DFT results

## Bi3PtNi (P2_1/m)
GGA-PBEsol results
density of states within about 0.4 eV of the Fermi level: 0.526 states/eV per atom
highest zone-centre vibration of the computed cell: 203.7 cm⁻¹

## Ti5HfN5 (P-1), O at the N position (O_N) (site 1 of 3), 1 in 15
GAM results
substitution energy: -1.85 eV

## Cu8Rh (I4/mmm), Ag at the Cu position (Ag_Cu) (next to 10 Cu and 2 Rh), 1 in 24
r²SCAN results
substitution energy: 0.59 eV

## Sc3Hf9Al23Ga (Cm)
GGA-PBEsol results
density of states within about 0.4 eV of the Fermi level: 0.369 states/eV per atom

## GaCuPdIr (F-43m)
GGA-PBEsol results
energy of formation: -0.32 eV/atom

## BaGaAlTe4 (P4/nbm), (100) surface, 4.2 Å film
GGA-PBEsol results
ionization energy: 5.26 eV

## Al4InP3Sb2 (R3m)
SOGGA results
hole mass (harmonic mean over directions): 0.221 m_e

## rutile-type ruthenium dioxide, Mo at the Ru position (Mo_Ru), 1 in 8
WC results
density of states within about 0.4 eV of the Fermi level: 0.689 states/eV per atom

## GeBiTe3 (P21/m), sheet, 1 layer
LDA results
energy of formation: -0.03 eV/atom

## Ga3NiRh2 (P4/mmm)
r²SCAN results
density of states within about 0.4 eV of the Fermi level: 0.429 states/eV per atom

## Hf2TiPd2Ni2Sb4 (P1), Cu substituting for Ni (site 1 of 2), 1 in 6
r²SCAN+rVV10 results
substitution energy: 0.78 eV

## ScSbSeTe2 (C2/m), freestanding sheet, 1 layer
HISS+SOC results
electron affinity: 3.96 eV

## Sn2Si5GeC2 (Cm)
r²SCAN results
density of states within about 0.4 eV of the Fermi level: 0.237 states/eV per atom

## Y2Ge5 (Pmmn)
HSE06 results
density of states within about 0.4 eV of the Fermi level: 0.321 states/eV per atom

## BeMnTe2 (Cm)
HSE06 results
remark: not the ground state
computed band gap: 1.73 eV

## Cu4Zn2Sn2CSe7 (P1), close pair
HSE06 results
remark: doubtful: it includes the strain energy of another functional's geometry
interaction energy of the pair (negative for attraction): -0.164 eV

## SnCs2Br4I2 (I4/mmm)
r²SCAN results
computed band gap: 1.14 eV
expt.: SnCs2Br4I2 (alloy, Fm-3m): optical gap 1.63 eV (film, UV-vis-NIR absorption edge)

## W2VReS8 (Pmm2), neutral V-on-W antisite (site 1 of 2), 24-atom cell, from the pure elements
r²SCAN+D3(BJ) results
defect formation energy: -0.17 eV

## (10-10)-oriented Zn5MgSe4Te2 surface (P31m), 12.4 Å film
TM results
electron affinity: 3.58 eV

## Al4GaB3N8 (Cm), neutral N vacancy (V_N) (site 3 of 8), 32-atom cell, from the pure elements
HSE06 results
defect formation energy: 4.87 eV

## FeNaSO4F (P-1), H at the O position (H_O) (site 4 of 4), 1 in 16
GGA-PBEsol results
remark: doubtful: the cell isn't fully relaxed
computed widest gap near the Fermi level: 0.907 eV
computed gap between filled and empty levels: 0.000 eV

## GaCuPdO4 (Imma), neutral Cu vacancy (V_Cu), 28-atom cell
GGA-PBEsol results
net spin moment of the cell: 1 μB
largest spin moment on one atom: 0.287 μB

## ZrHfSSe3 (Cm), freestanding sheet, 1 layer
r²SCAN+D3(BJ) results
electron affinity: 5.09 eV

## Mo2Nb (I4/mmm)
optPBE-vdW results
volume: 16.6 Å³/atom